Computed values

Na2Te (space group Fm-3m), +1.6% uniaxial strain along [110] / PBEsol / volume 31.9 Å³/atom [measured: unstrained Na2Te (Fm-3m): volume 32.42 Å³/atom (diffraction)]
GaAl2PSb2 (space group Cm) / PET-MAD-S 1.6 (machine-learned potential) / volume 26.0 Å³/atom
BaAlSiH (space group P3m1) / PET-MAD-S 1.6 (machine-learned potential) / volume 21.2 Å³/atom
YB6 (space group Pm-3m), +3% biaxial strain in the (001) plane / PBEsol / volume 10.2 Å³/atom
wurtzite BP / SevenNet-l3i5 (machine-learned potential) / volume 11.8 Å³/atom [measured: BP (F-43m): volume 11.68 Å³/atom (diffraction)]
ScInN2 (space group P4/mmm), at 12 GPa / PBEsol / volume 11.3 Å³/atom
O3-NaRhO2, +3% biaxial strain in the (0001) plane / PET-MAD-S 1.6 (machine-learned potential) / volume 10.9 Å³/atom [measured: unstrained NaRhO2 (R-3m): volume 10.75 Å³/atom (diffraction)]
SrMg2Bi2 (space group P-3m1) / PBEsol / volume 31.4 Å³/atom
CsCl-type ScAg / PBEsol / volume 19.3 Å³/atom [measured: volume 19.86 Å³/atom (diffraction)]
rock-salt AgCl (space group Fm-3m) / PBE / volume 22.1 Å³/atom [measured: volume 21.33 Å³/atom (diffraction)]
ScCuS2 (space group P3m1), -0.8% uniaxial strain along [0001] / PBEsol / volume 17.5 Å³/atom [measured: unstrained ScCuS2 (P3m1): volume 18.40 Å³/atom (diffraction)]
normal spinel MgAl2O4, at 3 GPa / rigid-ion Morse (force field) / volume 9.3 Å³/atom [measured: MgAl2O4 (Fd-3m) at ambient pressure: volume 9.87 Å³/atom (diffraction)]
GaBAs2 (space group R3m), -2.25% biaxial strain in the (0001) plane / revPBE / volume 18.4 Å³/atom
GaAl2P2Sb (space group Cm) / PBEsol / volume 22.9 Å³/atom
ScIn2AlN4 (space group Cmmm) / rSCAN / volume 11.3 Å³/atom
AlBNP (space group P3m1), +1.6% biaxial strain in the (0001) plane / PBEsol / volume 11.7 Å³/atom